Simulation summary

Within PBEsol, MoNbO5 in Amm2, No. 38 (under biaxial strain of -0.75% in the (001) plane) (remark: doubtful) is found to have a maximum local spin moment of 0.221 μ_B.

Within non-SCC DFTB (tight binding), 21R-silicon carbide (+0.75% [0001] uniaxial strain) is found to have an energy relative to the unstrained structure of 0.863 meV/atom and a uniaxial stress (tension positive) of 3.425 GPa.

ruthenium (sheared by +1.12% between the [0001] and [1-100] axes) was studied in GFN1-xTB (tight binding), where its energy relative to the unstrained structure equals 0.745 meV/atom and its stress in shear equals 1.502 GPa.

anatase (titanium dioxide) (under biaxial strain of +0.8% in the (100) plane) was studied in B3LYP, where its calculated band-gap energy equals 3.82 eV. Experiment gives unstrained TiO2 (anatase, I41/amd) a band gap of 3.3 eV (approximate value).

Al2Si in P-3m1, No. 164 was studied in SevenNet-l3i5 (machine-learned potential) (remark: without LO-TO splitting), where its highest optical phonon frequency at Γ equals 283 cm⁻¹.

cubic Sn3Y was studied in r2SCAN, where its mean atomic volume equals 25.9 Å³/atom.

hexagonal close-packed lithium metal was studied in PBE (remark: without LO-TO splitting), where its highest optical phonon frequency at Γ equals 300 cm⁻¹.

RbKCa2F6 in Fm-3m was studied in r2SCAN, where its effective mass of electrons equals 0.53 mₑ.

A sheet of In3AlGa2Se6 (+2.4% biaxial strain in its plane) was studied in rVV10, where its effective mass of electrons equals 0.17 mₑ.

Al2Co4NbTi in R-3m, No. 166 was studied in PET-OMat-S (machine-learned potential) (remark: without LO-TO splitting), where its highest optical phonon frequency at Γ equals 323 cm⁻¹.

Within PBEsol, N2SrTi in P4/nmm, No. 129 (at 10 gigapascals) is found to have an a-axis length of 3.788 Å, a c of 7.425 Å, a crystallographic density Dx of 5.097 g/cm³, a mean nearest-neighbor separation of 2.022 Å, a distance from nitrogen to the closest atom in its first coordination shell of 1.804 Å and a maximum first-shell N–neighbour separation r_max of 2.001 Å. Experimentally, N2SrTi (P4/nmm) at ambient pressure has a = 3.882, c = 7.701 Å (powder, diffraction).

Within PBE, cubic perovskite F3FeRb (remark: not the ground state) is found to have a maximum local spin moment of 3.582 μ_B. Experimentally, F3FeRb (Pm-3m) has an ordered moment of 4.6 μB (for Fe).

Within PBE+D3(BJ), Mo2NbS8W in Pmm2, No. 25 is found to have a maximum first-shell Nb–neighbour separation r_max of 2.451 Å.

GeNi4Si3 in P2_1, No. 4 (at 2 gigapascals) was studied in r2SCAN, where its mean atomic volume equals 12.1 Å³/atom.

N8Si3Zr3 in R3, No. 146 was studied in PET-OMat-S (machine-learned potential), where its C44 equals 80.95 GPa, its isotropic Poisson ratio (VRH) equals 0.287, its polycrystalline P-wave velocity equals 7.309 km s⁻¹, its shear sound speed (polycrystalline) equals 3.995 km s⁻¹ and its Debye temperature ΘD from the average sound velocity equals 578.6 K.

MoSe4W in Pmma, No. 51 (under biaxial strain of +0.5% in the (001) plane) was studied in PBE+D3(BJ), where its a-axis length equals 12.82 Å, its unit cell dimension b equals 3.295 Å, its c equals 5.673 Å, its crystallographic density Dx equals 8.253 g/cm³, its mean nearest-neighbor separation equals 2.529 Å and its distance from molybdenum to the closest atom in its first coordination shell equals 2.531 Å.

Within EAM (force field), AgCuPt in P3m1, No. 156 is found to have a mean atomic volume of 14.4 Å³/atom.

Within PBEsol, Ga3InSb4 in I-42m, No. 121 (chemically ordered, Fmm2) is found to have a mean atomic volume of 30.0 Å³/atom.

Ga2Al2Sb3As in R3m was studied in MACE-MPA-0 (machine-learned potential), where its mean atomic volume equals 28.4 Å³/atom.

Within vdW-DF-cx, HgO2Pb in Pmma, No. 51 (remark: doubtful: it relaxed to a cell whose proportions differ from the given one's by over 8%) is found to have a mean atomic volume of 16.0 Å³/atom.

Ti2GeSi in P4/mmm was studied in r2SCAN, where its D(E) averaged from about 0.2 eV below to about 0.2 eV above EF equals 0.559 states/eV per atom and its average band velocity magnitude at EF equals 3.926 10⁵ m/s.

LaAlO3 in I4/mcm was studied in PBE, where its crystallographic density Dx equals 6.381 g/cm³, its mean nearest-neighbor separation equals 2.042 Å, its a-axis length equals 5.387 Å, its c equals 7.672 Å and its mean distance d_avg of the 8 nearest atoms from the La site equals 2.613 Å. Experiment gives LaAlO3 (rhombohedral perovskite, R-3c) a density of 6.51 g/cm³.

Within RPBE, TiPb2O6 in C222 is found to have a formation enthalpy of -1.26 eV/atom.

Within SevenNet-l3i5+D3(BJ) (machine-learned potential), Cu2ScAlO4 in P-3m1 (remark: without LO-TO splitting) is found to have a highest optical phonon frequency at Γ of 769 cm⁻¹.